formula	space group	system	method	volume [Å³/atom]	expt.
monoclinic Pb2Se2VO8Cl	P21, monoclinic	P = 4 GPa	r²SCAN	14.8	Pb2Se2VO8Cl (P21) at ambient pressure: volume = 15.75 Å³/atom (293 K, diffraction)
cubic tin antimonide (SnSb)	F-43m, cubic	-	r²SCAN	39.9	SnSb (Fm-3m): volume = 28.79 Å³/atom (diffraction)
monoclinic Ti2NbVN4	C2/m, monoclinic	(100) plane strained biaxially by +0.8%	PBEsol	9.5	-
trigonal ordered Mg0.25Cd0.5Zn0.25O	P3m1, trigonal	(10-10) plane strained biaxially by -1.2%	PBEsol	13.8	-
tetragonal hafnium silicate (HfSiO4)	P-421m, tetragonal	-	r²SCAN	10.0	HfSiO4 (I41/amd): volume = 10.73 Å³/atom (diffraction)
delafossite CuAlO2	R-3m	-	r²SCAN	9.9	volume = 10.04 Å³/atom (diffraction)
triclinic ordered ZnSi0.75Ge0.25N2	P1, triclinic	-	SevenNet-0+D3(BJ) (machine-learned potential)	10.6	-
tetragonal ordered In0.6Al0.4P	I-4m2, tetragonal	(001) plane strained biaxially by -2%	PBEsol	22.9	-
Ag2CuSn	Pmn21	-1.2% biaxial strain in the (001) plane	PBE	18.0	-
orthorhombic Ag4CuNiSb2	Pmm2, orthorhombic	-	r²SCAN	17.5	-
tetragonal PbBi2Te4	I-4m2, tetragonal	-	optB88-vdW	37.6	-
tetragonal Ba2MnNiO6	P4/mmm, tetragonal	-	PET-OMat-S (machine-learned potential)	13.2	-